First-principles data

formula & symmetry & system & functional & remark & result & observed \\
\hline
SnPb$_{2}$CdS$_{4}$ & C2/m, monoclinic & - & TM & - & hole mass (harmonic mean over directions) 0.323 m_e & - \\
PbGe3 & P3m1 & - & PBEsol & - & energy of formation 0.2 eV per atom & - \\
Pb$_{5}$Co$_{2}$ & R-3m, rhombohedral & - & PBEsol+DMFT & - & largest lasting moment of a d shell in the paramagnet 0.273 μB; largest instantaneous moment of a d shell 1.419 μB; mass enhancement of the quasiparticles 1.395 & - \\
Nb$_{2}$Se$_{3}$ & P2$_{1}$/m, monoclinic & +3.6% (100) biaxial strain & PBEsol & - & density of states within about 0.2 eV of the Fermi level 0.537 states/eV per atom; energy relative to the unstrained cell 22.18 meV/atom; mean in-plane stress, positive in tension 4.784 GPa & - \\
indium(II) oxide (InO) & Immm, orthorhombic & - & HSE06 & - & volume 18 Å³ per atom & - \\
PdBaO$_{3}$ & P6$_{3}$mc, hexagonal & - & MACE-MPA-0 (machine-learned potential) & without LO-TO splitting & top optical phonon 553 cm⁻¹ & - \\
C40 TiSi2 & P6222 & +1% uniaxial strain along [1-100] & revTPSS & - & density of states within about 0.2 eV of the Fermi level 0.397 states/eV per atom & - \\
CdLaCsTe$_{3}$ & Cmcm, orthorhombic & - & HSE06 & - & lattice constant a 4.688 Å; lattice constant b 17.22 Å; lattice constant c 12.26 Å; density 5.147 g/cm³; mean distance to the nearest neighbour 3.086 Å & a = 4.639, b = 16.702, c = 12.168 Å (293 K, diffraction, on the paper's own axes), density = 5.404 g/cm³ (orthorhombic, calculated from X-ray cell) \\
butter of arsenic (AsCl$_{3}$) & R-3, rhombohedral & at a pressure of 1.5 GPa & HSE06+D3 & - & calculated band gap 4.7 eV & - \\
Al$_{2}$In$_{6}$P$_{3}$As$_{5}$ & R3m, rhombohedral & - & r2SCAN & - & energy of formation -0.4 eV per atom & - \\
eta-Sn$_{4}$Au & Ccce, orthorhombic & [010] axis strained uniaxially by +2% & PBEsol & doubtful & energy relative to the unstrained cell 1.126 meV/atom & - \\
Pb$_{3}$HgSe$_{2}$Te$_{2}$ & Cmmm, orthorhombic & -1.2% (010) biaxial strain & vdW-DF2 & - & mean in-plane stress, positive in tension -1.205 GPa & - \\
Yb2O2S & P-3m1 & at 6 GPa & PBEsol & - & mean electron mass 0.63 electron masses & - \\
Ta3Pd2 & I4/mmm & +1.5% biaxial strain in the (100) plane & PBEsol & doubtful & energy relative to the unstrained cell 3.508 meV/atom & - \\
Tl$_{3}$ClBr$_{2}$ & P-3m1, trigonal & - & HSE06 & - & density 6.014 g/cm³; mean distance to the nearest neighbour 3.323 Å; lattice constant a 4.721 Å; lattice constant c 11.56 Å; mean distance from the Tl site to its 6 nearest neighbours 3.339 Å & - \\
Cu$_{6}$SiGe & Pmm2, orthorhombic & [100] axis strained by -3%, remaining dimensions unchanged & optB88-vdW & - & density of states within about 0.2 eV of the Fermi level 0.262 states/eV per atom & - \\
W$_{2}$ZnLa$_{2}$Sr$_{2}$O$_{12}$ & R-3m, rhombohedral & - & PBEsol & doubtful & hole mass (harmonic mean over directions) 1.356 m_e & - \\
CSi$_{3}$ & P-4m2, tetragonal & - & r2SCAN & - & energy of formation 0.2 eV per atom & - \\
barium metaborate (BaB$_{2}$O$_{4}$) & R3c, rhombohedral & [0001] axis strained uniaxially by +1% & r2SCAN & - & lattice constant a 12.55 Å; lattice constant c 12.83 Å; density 3.806 g/cm³; mean distance to the nearest neighbour 1.531 Å; shortest distance from O to its first shell of neighbours 1.318 Å; longest distance from O to its first shell of neighbours 1.415 Å & unstrained BaB2O4 (β, R3c): a = 12.532 Å (X-ray diffraction); unstrained BaB2O4 (β, R3c): density = 3.849 g/cm³ \\
AuFe$_{2}$Y$_{3}$ & P4/mmm, tetragonal & - & PBEsol & - & Poisson's ratio (Hill average) 0.312; longitudinal speed of sound in a polycrystal 3.454 km/s; transverse speed of sound in a polycrystal 1.805 km/s; elastic Debye temperature 220.1 K & - \\
cubic lanthanum titanium trioxide & - & at a pressure of 4 GPa & mBEEF & - & volume 12 Å³ per atom & LaTiO3 (Pm-3m) at ambient pressure: volume = 12.05 Å³/atom (diffraction) \\
Hf3ZrSe7Te & P3m1 & - & r2SCAN+rVV10 & - & lattice constant a 3.780 Å; lattice constant c 25.20 Å; density 6.963 g/cm³; mean distance to the nearest neighbour 2.690 Å & - \\
Zn$_{2}$PbO$_{3}$ & Immm, orthorhombic & - & TASK & - & hole mass (harmonic mean over directions) 0.965 m_e & - \\
silver indium ditelluride (AgInTe$_{2}$) & P-4m2, tetragonal & - & M11 & - & calculated band gap 4.6 eV & AgInTe2 (chalcopyrite, I-42d): band gap = 0.96 eV \\
Cd3Sn3Se4Te2 & C2/m & - & PBEsol & - & energy of formation -0.4 eV per atom & - \\
Ge$_{3}$Si$_{3}$N$_{8}$ & C2, monoclinic & - & HSE06 & - & volume 10 Å³ per atom & - \\
stannic fluoride (SnF$_{4}$) & C2/c, monoclinic & - & HSE06+D3 & - & calculated band gap 4.9 eV & - \\
K$_{2}$TeBr$_{4}$I$_{2}$ & C2/m, monoclinic & -1% (010) biaxial strain & HSE06 & - & longest distance from Te to its first shell of neighbours 2.928 Å; strain normal to the (010) plane 0.707 % & - \\
Mo$_{2}$ZrC$_{2}$ & Immm, orthorhombic & - & rev-vdW-DF2 & - & density of states within about 0.2 eV of the Fermi level 0.570 states/eV per atom & - \\
AlTa$_{2}$C MAX phase & P6$_{3}$/mmc, hexagonal & - & r2SCAN+rVV10 & - & density of states within about 0.2 eV of the Fermi level 0.306 states/eV per atom & - \\
FeB-type TiSi & Pnma & +1.5% shear strain between [010] and [001] & r2SCAN+D3(BJ)-ATM & - & density of states within about 0.2 eV of the Fermi level 0.274 states/eV per atom; energy relative to the unstrained cell 1.057 meV/atom; shear stress 1.545 GPa & - \\
hydrogen chloride (HCl) & Pnma, orthorhombic & at a pressure of 1.5 GPa & LDA & - & calculated smallest direct gap 5.043 eV & - \\